Crystal; Symmetry; Functional; Result; experimental value
Ti2MoB6; R-3m; DFT-PBEsol; "theoretical density 5.635 g/cm³; ⟨d_NN⟩ 1.948 angstrom; lattice parameter a 5.257 angstrom; cell length c 9.474 angstrom; average bond length from Mo to its 12 closest atoms 2.362 angstrom; average bond length from Ti to its 12 closest atoms 2.358 angstrom"; -
tetragonal LuBi2O4Cl; P4/mmm; DFT-PBEsol; "theoretical density 8.944 g/cm³; ⟨d_NN⟩ 2.373 angstrom; lattice parameter a 3.821 angstrom; cell length c 8.805 angstrom; mean distance between the lutetium site and the 8 closest atoms 2.333 angstrom"; a = 3.823, c = 8.856 Å (powder X-ray diffraction)
rhombohedral sodium niobium nitride NaNbN2; R-3m; DFT (r2SCAN); "theoretical density 5.031 g/cm³; ⟨d_NN⟩ 2.204 angstrom; lattice parameter a 3.125 angstrom; cell length c 16.85 angstrom; mean distance between the niobium site and the 6 closest atoms 2.109 angstrom"; a = 3.144, c = 16.942 Å (single crystal, single-crystal diffraction)
anatase-type SnO2; -; DFT-PBEsol; "theoretical density 6.050 g/cm³; ⟨d_NN⟩ 2.065 angstrom; lattice parameter a 4.015 angstrom; cell length c 10.26 angstrom; shortest interatomic distance involving Sn 2.065 angstrom"; SnO2 (cassiterite, P42/mnm): density = 6.99 g/cm³ (pure material)